First-principles data

PBEsol gives MgHg2ZnTe4 (R3m) (R3m order with 40% unlike pairs) a volume of 33 Å³ per atom. PBEsol predicts that ScCuZnAl (F-43m) has a volume of 15 Å³ per atom. PET-OMAD-S (machine-learned potential) gives PtAg2Au2 (Cm) a volume of 16 Å³ per atom. rev-vdW-DF2 gives Pb3As2O8 (C2/m) (remark: doubtful: it relaxed to a cell whose proportions differ from the given one's by over 8%) a volume of 15 Å³ per atom. In the lab, Pb3As2O8 (P21/c) shows a volume of 15.04 Å³/atom (diffraction). r2SCAN predicts that Ag2CdSiSe3Te (Cm) (pressurized to 1 GPa) has a volume of 27 Å³ per atom. r2SCAN predicts that ilmenite-type MnGeO3 (R-3) (-1% biaxial strain in the (0001) plane) has a volume of 10 Å³ per atom. In the lab, unstrained MnGeO3 (Pbca) shows a volume of 12.20 Å³/atom (diffraction). PBEsol predicts that Fe4CoPd2Ni (P4/mmm) has a volume of 12 Å³ per atom. SCAN+rVV10 gives AuIn2 (Fm-3m) (+0.75% [111] uniaxial strain) a volume of 22 Å³ per atom. As measured, unstrained AuIn2 (Fm-3m) has a volume of 22.91 Å³/atom (diffraction). r2SCAN+SOC gives CdAl2O4 (Imma) ((001)-plane biaxial strain: +3%) a volume of 11 Å³ per atom. r2SCAN gives Rb2KAs (P63/mmc) a volume of 41 Å³ per atom. PBEsol predicts that Ta5MoSi2 (P-4m2) has a volume of 16 Å³ per atom. PBEsol gives ZnS (P3m1) a volume of 19 Å³ per atom. When ZnS (4-layer polytype, P63mc) is measured, the volume is 19.81 Å³/atom (diffraction). HSE06+D3 gives COSe (R3m) a volume of 26 Å³ per atom. PET-OMat-S (machine-learned potential) predicts that ScHfMn4 (P4/mmm) has a volume of 14 Å³ per atom. BEEF-vdW gives Mg2AgAlTe4 (I-42m) a volume of 34 Å³ per atom. PBEsol predicts that SrSn3Ti4O12 (Amm2) (-1.5% [010] uniaxial strain) has a volume of 13 Å³ per atom. rVV10 predicts that rutile SnO2 (P42/mnm) has a volume of 13 Å³ per atom. Experimentally, it has a volume of 11.91 Å³/atom (diffraction). GFN1-xTB (tight binding) predicts that Al7GaP2As6 (Pmm2) has a volume of 22 Å³ per atom. AM05 gives ST12 Si a volume of 18 Å³ per atom. Experimentally, Si (Fd-3m) has a volume of 20.02 Å³/atom (300 K, diffraction). MACE-MPA-0 (machine-learned potential) predicts that tetragonal Mo2B ((100)-plane biaxial strain: +1.5%) has a volume of 12 Å³ per atom. Experimentally, unstrained Mo2B (I4/mcm) has a volume of 12.15 Å³/atom (diffraction). HSE06 gives LiLuNiGe (F-43m) a volume of 15 Å³ per atom. GFN1-xTB (tight binding) gives Ga2In4P5As (P3m1) a volume of 25 Å³ per atom. PET-OMat-S (machine-learned potential) gives LiMgFeO3 (Imm2) a volume of 9 Å³ per atom. MACE-MPA-0 (machine-learned potential) gives RuPt5 (C2/m) (pressurized to 16 GPa) a volume of 15 Å³ per atom.